Computed values

Calculations on Bi2CoO6Ru (C2/m, no. 12) (at 3 GPa) with r²SCAN (remark: doubtful) yield a net spin moment of 0.45 μB per atom.
With r²SCAN, we obtain for lacunar spinel V4GaSe8 (F-43m) a net spin moment of 0.39 μB per atom. Measurements on V4GaSe8 (rhombohedral distorted lacunar spinel, R3m) find a saturation moment per atom of 0.06538 μB (1.8 K, SQUID magnetometry).
With PBEsol, we obtain for As2Cl12Cs4Ni (R-3m, no. 166) a net spin moment of 0.11 μB per atom.
Calculations on Co4F3S5 (Imm2, no. 44) with PBEsol yield a net spin moment of 0.44 μB per atom.